First-principles data

DFT (LDA) run on Zr4S5Se2Te in P3m1, 2 GPa (remark: doubtful: the average over energy may be far from the value at the Fermi level itself, and can even change the other way) finished: N(E) within ~0.4 eV of EF = 0.486 states/eV per atom
WC run on wolframite-type iron tungstate finished: N(E) within ~0.4 eV of EF = 0.496 states/eV per atom, spin polarisation in the vicinity of the Fermi level = -99.73 %, largest local magnetic moment (spin contribution) = 3.606 μ_B [observed: ordered moment = 4.75 μB (for Fe, 30 K, neutron powder diffraction)]
hybrid DFT (HSE06) run on Cd2Si2PAs3 in Cm, P1 ordering, 50% unlike pairs finished: N(E) within ~0.4 eV of EF = 0.067 states/eV per atom
PBEsol+D4+SOC run on Sb3Te4 in P6_3/m finished: N(E) within ~0.4 eV of EF = 0.492 states/eV per atom